Computed values

r2SCAN gives PrScO3 in Pnma a shear modulus of 88 GPa and a Young's modulus of 225 GPa. r2SCAN predicts that ZnGaPS in Pmm2 has a shear modulus of 44 GPa and a Young's modulus of 112 GPa. r2SCAN+rVV10 predicts that Cs2ZnSnTe4 in Fddd has a shear modulus of 6 GPa and a Young's modulus of 15 GPa. r2SCAN gives CsSrH3 in Pm-3m a shear modulus of 16 GPa and a Young's modulus of 37 GPa. r2SCAN predicts that Ba3Zn2Ga4 in Cmmm has a shear modulus of 19 GPa and a Young's modulus of 49 GPa. r2SCAN predicts that Sr2TaO4 in I4/mmm has a shear modulus of 67 GPa and a Young's modulus of 174 GPa. r2SCAN gives MnFeAl2 in I4/mmm a shear modulus of 71 GPa and a Young's modulus of 177 GPa. r2SCAN predicts that Ta2MnB2 in P4/mbm has a shear modulus of 205 GPa and a Young's modulus of 485 GPa. r2SCAN predicts that ScHfIr2BiTe in I-4 has a shear modulus of 60 GPa and a Young's modulus of 158 GPa. r2SCAN gives ScSe2 in C2/m a shear modulus of 28 GPa and a Young's modulus of 69 GPa. r2SCAN gives Cs2HgGe in Cmcm a shear modulus of 5 GPa and a Young's modulus of 12 GPa. r2SCAN predicts that Zr8Al4C11 in R-3m has a shear modulus of 156 GPa and a Young's modulus of 376 GPa. r2SCAN predicts that BeSiS3 in P-42m has a shear modulus of 27 GPa and a Young's modulus of 68 GPa. r2SCAN predicts that RbBaYWO6 in P4/nmm has a shear modulus of 83 GPa and a Young's modulus of 208 GPa. r2SCAN predicts that Ru3Ge4As3 in Im-3m has a shear modulus of 107 GPa and a Young's modulus of 261 GPa. PBEsol predicts that Tb3Al in Pm-3m has a shear modulus of 35 GPa and a Young's modulus of 86 GPa. PBEsol gives Pt2BeGa2 in P-3m1 a shear modulus of 50 GPa and a Young's modulus of 136 GPa. r2SCAN+U predicts that CdVO3 in Pnma has a shear modulus of 34 GPa and a Young's modulus of 92 GPa. r2SCAN predicts that Ti2O2N in Immm has a shear modulus of 114 GPa and a Young's modulus of 295 GPa. r2SCAN gives YNi2Si2 in I4/mmm a shear modulus of 79 GPa and a Young's modulus of 200 GPa. r2SCAN predicts that Ti3SiC2 in P6_3/mmc has a shear modulus of 148 GPa and a Young's modulus of 354 GPa. Experiment gives it a shear modulus of 143.8 GPa (polycrystal, 298 K, resonant ultrasound spectroscopy) and a Young's modulus of 338.8 GPa (hexagonal 312 MAX phase, ceramic, 300 K, ultrasonic pulse-echo). PBEsol gives rock-salt LuTe a shear modulus of 21 GPa and a Young's modulus of 58 GPa. r2SCAN+U predicts that Cu4Co3GaO8 in R-3m has a shear modulus of 72 GPa and a Young's modulus of 191 GPa. r2SCAN+rVV10 gives MgTiN2 in I-42d a shear modulus of 64 GPa and a Young's modulus of 169 GPa.